A15 Mo3Ga, [001] axis strained uniaxially by -1.5% by DFT-r2SCAN → density of states within about 0.2 eV of the Fermi level 0.421 states/eV per atom, energy relative to the unstrained cell 4.444 meV/atom, uniaxial stress, positive in tension -6.170 GPa
CdSnO3 (C2/m, no. 12) by LAK (remark: doubtful) → hole mass (harmonic mean over directions) 1.631 m_e
ZrTi3Si3Ge (Pm, no. 6), +2.4% biaxial strain in (001), no Poisson relaxation by r²SCAN+rVV10 → density of states within about 0.2 eV of the Fermi level 0.291 states/eV per atom
SrRuO3 (I4/mcm, no. 140), -1.2% (001) biaxial strain by vdW-DF-cx → density of states within about 0.2 eV of the Fermi level 0.590 states/eV per atom, spin polarisation near the Fermi level -15.46 %, largest spin moment on one atom 1.038 μB [expt.: unstrained SrRuO3 (Pnma): ordered moment = 1.4 μB (for Ru, neutron powder diffraction)]
LiV3Zn2O8 (C2/m) by PBE+U → largest spin moment on one atom 1.840 μB
PI3 (R-3) by DFT-HSE06 → theoretical band gap 2.67 eV
WMoS3Se, isolated sheet by DFT (LDA) (remark: doubtful) → electron affinity 3.91 eV
ScAlN2 (P4/mmm), +4.5% shear strain between [100] and [001] by DFT-PBEsol → hole mass (harmonic mean over directions) 0.301 m_e, energy relative to the unstrained cell 12.67 meV/atom, shear stress 9.094 GPa
AsSbSeTe2, isolated sheet by DFT-PBE (remark: doubtful) → electron affinity 4.34 eV
NaCuO (I4/mmm, no. 139) by PBEsol+U → hole mass (harmonic mean over directions) 2.495 m_e
MgCo6Ge6 (P6/mmm, no. 191), -0.5% (10-10) biaxial strain by DFT (LDA) → density of states within about 0.4 eV of the Fermi level 0.617 states/eV per atom
SnCO4 (C2/m, no. 12) by DFT-PBEsol (remark: doubtful) → hole mass (harmonic mean over directions) 2.257 m_e
AlTiGeN (P-6m2, no. 187), -3% (0001) biaxial strain by rev-vdW-DF2 (remark: doubtful: the k-mesh, or the interpolation on it, may be too coarse) → density of states within about 0.2 eV of the Fermi level 0.326 states/eV per atom
HfSi3C2Ge2 (P3m1) by DFT-r2SCAN → density of states within about 0.2 eV of the Fermi level 0.254 states/eV per atom
K2SnWO6 (Fm-3m, no. 225) by DFT-PBEsol (remark: doubtful) → hole mass (harmonic mean over directions) 1.400 m_e
LaCrGe3 (P63/mmc, no. 194), -1% (0001) biaxial strain by r²SCAN+rVV10 → theoretical band gap 0.00 eV [expt.: unstrained LaCrGe3 (hexagonal, P63/mmc): band gap = 0 eV (metallic, no gap)]
Ba2InVO6 (P-3m1) by PBE+U → formation energy -2.67 eV/atom
ordered Mg0.5Zn0.5O (P3m1, no. 156), at 10 GPa by GW (G0W0 from PBE) → theoretical smallest direct gap 3.741 eV [expt.: Mg0.5Zn0.5O (alloy, P63mc): band gap = 4.5 eV (film)]
ordered HgSe0.8Te0.2 (I-4m2, no. 119), [001] axis strained uniaxially by -1% by DFT (LDA) → energy relative to the unstrained cell 0.178 meV/atom, uniaxial stress, positive in tension -0.196 GPa
In4N3As (Pmm2, no. 25) by DFT-PBEsol (remark: doubtful: it includes the strain energy of another functional's geometry) → formation energy 0.08 eV/atom
Ca2SrTi3O9 (Amm2, no. 38), [100] axis strained uniaxially by -3% by DFT-PBEsol → volume 11.5 Å³/atom
TiCoGe2 (P4/mmm, no. 123) by MACE-MPA-0 (machine-learned potential) (remark: without LO-TO splitting) → highest zone-center phonon 225 cm-1
ordered Sn0.5Ge0.5Se (P4/mmm, no. 123) by DFT (LDA) → volume 23.6 Å³/atom
TaRuCo2 (P4/mmm, no. 123) by DFT (LDA) (remark: doubtful: it includes the strain energy of another functional's geometry) → formation energy -0.24 eV/atom